Computed values

Task: estimate the DFT-PBE result for Pt5InAl (P4/mmm).
Answer: incompressibility 180 GPa

Q: What does DFT-PBE give for CsCl-type LaAg (Pm-3m)?
A: The incompressibility is 51 GPa.
Measurements on LaAg (Pm-3m) find a bulk modulus of 48.9 GPa (270 K, from measured elastic constants).

Task: estimate the SevenNet-0 (machine-learned potential) result for MgZr$_2$O$_5$ (Cmcm).
Answer: incompressibility 137 GPa

Task: estimate the PBE+D3(BJ) result for pyrite-type PtAs$_2$.
Answer: incompressibility 152 GPa
In experiments on it, the bulk modulus is 220 GPa (high-pressure equation of state).

Q: What does DFT-PBEsol give for Au?
A: The incompressibility is 177 GPa.
Measurements on Au (Fm-3m) find a bulk modulus of 171 GPa (fcc, 298 K, from elastic constants).

Task: estimate the PBEsol+D3 result for Zn$_2$SeTe (P3m1).
Answer: incompressibility 58 GPa

Q: What does MACE-MPA-0 (machine-learned potential) give for MnCoGeSi (P2$_1$)?
A: The incompressibility is 152 GPa.

Q: What does MACE-MPA-0 (machine-learned potential) give for Sn$_4$C$_3$Ge (Amm2)?
A: The incompressibility is 114 GPa.

Task: estimate the RPBE result for WRh (P4/mmm).
Answer: incompressibility 287 GPa

Task: estimate the DFT-PBEsol result for H$_4$PF (P6$_3$mc).
Answer: incompressibility 3 GPa

Task: estimate the MACE-MPA-0 (machine-learned potential) result for Fe$_4$RhCo$_3$ (P4/mmm).
Answer: incompressibility 212 GPa

Q: What does MACE-MPA-0 (machine-learned potential) give for Ta$_2$NbCN$_2$ (Pm)?
A: The incompressibility is 271 GPa.